formula  symmetry  system  functional  remark  volume [Å³/atom]  measured
Na3PO4  #121  -  SCAN+rVV10  -  13.2  -
Mg3BN3  P63/mmc  +1% biaxial strain in the (11-20) plane  HSE06 hybrid DFT  -  12.5  unstrained Mg3BN3 (P63/mmc): volume = 12.46 Å³/atom (diffraction)
Pd8NiPt  Cmmm  -  HSE06 hybrid DFT  doubtful  14.8  -
Rh3Ca2  #71  -  PET-OMat-S (machine-learned potential)  -  20.5  -
Hf2Zr3MoN6  P-62m  -  DFT (PBEsol)  -  11.3  -
Sn7Pd5  #107  -  HSE06 hybrid DFT  -  20.9  -
ordered Cs0.5Li0.5AgTe  #164  -  r²SCAN+D3(BJ)  -  28.8  -
ordered InP0.5As0.25Sb0.25  #156  -  DFT (PBEsol)  -  28.3  -
Al4In2P3As3  #156  -  MACE-MPA-0 (machine-learned potential)  -  23.9  -
InAlP2  P-4m2  +1.5% biaxial strain in the (110) plane  SevenNet-l3i5 (machine-learned potential)  -  23.9  -
B4P3Sb  #38  -  GFN1-xTB (tight binding)  -  13.1  -
AlGa2BAs4  #156  -  HSE06 hybrid DFT  -  20.6  -
LuGeS  P4/nmm  -  HSE06 hybrid DFT  -  19.9  -
AgMgSe2O6  #12  +2.4% axial strain in the [100] direction  HSE06 hybrid DFT  -  15.2  -
PtZrGe  #216  at p = 1.5 GPa  MACE-MPA-0 (machine-learned potential)  -  19.6  PtZrGe (Pnma) at ambient pressure: volume = 16.91 Å³/atom (295 K, diffraction)
GaNiBa  #187  -  DFT-LDA  -  23.2  -
In2Ni3Se2 shandite  -  (11-20)-plane biaxial strain: -0.75%  r2SCAN meta-GGA  -  17.0  -
GaRu2Hf3  #123  -  PET-OMat-S (machine-learned potential)  -  17.5  -
Mg2TiNbO6  R3  -  r2SCAN meta-GGA  -  10.6  -
Mn4TiNb  #216  -  DFT (PBEsol)  -  12.5  -
Cd3Pt  #12  -  DFT (PBEsol)  -  18.2  -
PdPt3  #139  -  AM05  -  14.8  -
Ta2Nb2CN  P3m1  -1% biaxial strain in the (0001) plane  r2SCAN meta-GGA  -  13.6  -
Al7Cu  #123  -  DFT (PBEsol)  -  15.4  -